Co2FeNi2Ru3 (Fmm2, No. 42) | BEEF-vdW | calculated band gap 0.0 eV
AuGe2In3Yb3 (P-62m, No. 189), (10-10) facet, thickness t = 6.3 Å | DFT-PBEsol | calculated band gap 0.0 eV; vs experiment: bulk AuGe2In3Yb3 (P-62m): band gap 0 eV (metallic, no gap)
KRbU2O6 (Fm-3m) | PBE0 | calculated band gap 4.2 eV
ZrNiBi (Cmcm), sheet, 1 layer | r2SCAN+rVV10 | calculated band gap 0.0 eV
ClIN2Zr2 (Pmm2, No. 25) | HSE06+D3 | calculated band gap 2.3 eV
scandium(III) telluride (R-3, No. 148), (11-20) facet, thickness t = 3.5 Å | hybrid DFT (HSE06) | calculated band gap 1.6 eV
PtRh2Sc3 (P4/mmm, No. 123), (101) facet, thickness t = 9.1 Å | HSE12 | calculated band gap 0.0 eV
Cs2SiH2F4 (C2/m), (010) surface, 11.8 Å film | DFT (r2SCAN) | calculated band gap 4.8 eV
Fe5Pd2Pt3 (P4/mmm, No. 123) | DFT (r2SCAN) | calculated band gap 0.0 eV
CrO4Ru (Cmmm, No. 65), (010) facet, thickness t = 9.6 Å | DFT (r2SCAN) (remark: doubtful) | calculated band gap 0.0 eV
YFe2BSi (I4mm), (100) surface, 3.7 Å film | hybrid DFT (HSE06) | calculated band gap 0.0 eV
β-HNSr, (010) facet, thickness t = 3.9 Å | GW (G0W0@r2SCAN) | calculated band gap 3.1 eV
copper(I) oxide (Cmcm, No. 63), (110) facet, thickness t = 13.1 Å | SOGGA | calculated band gap 0.5 eV; vs experiment: bulk Cu2O (phase not stated): band gap 2.1 eV (direct, formed by oxidation in air at 1000-1030 C)
Nb3In (P4/mmm) | HSE12s | calculated band gap 0.0 eV; vs experiment: Nb3In (Pm-3n): band gap 0 eV (a metal, no gap)
Cd3Se3TeZn (Cm, No. 8), (010) facet, thickness t = 8.6 Å | hybrid DFT (HSE06) | calculated band gap 2.4 eV
Al3Ga2PtSc3 (P-62m, No. 189), (10-10) facet, thickness t = 11.5 Å | DFT (r2SCAN) | calculated band gap 0.0 eV
SnZrS2Se2 (P-1) | HSE06+D3(BJ) (remark: doubtful) | calculated band gap 0.3 eV
Ga2YZn2 (P4/nmm, No. 129), (100) facet, thickness t = 8.1 Å | DFT-PBEsol | calculated band gap 0.0 eV
GeNb2Ni2Si (Pmc21, No. 26) | HSE12s | calculated band gap 0.0 eV
Bi2CaO4 (Fdd2, No. 43), (010) facet, thickness t = 8.9 Å | DFT (r2SCAN) | calculated band gap 2.6 eV
AlRbSe2 (C2/c, No. 15) | HSE12s | calculated band gap 3.6 eV
RuCuZn2 (R-3m), (10-10) surface, 7.7 Å film | HSEsol | calculated band gap 0.0 eV
KO2Tl (R-3m, No. 166), (11-20) facet, thickness t = 6.9 Å | DFT (r2SCAN) | calculated band gap 1.8 eV
Al2C3NO2Ti8 (Cm, No. 8) | HSEsol | calculated band gap 0.0 eV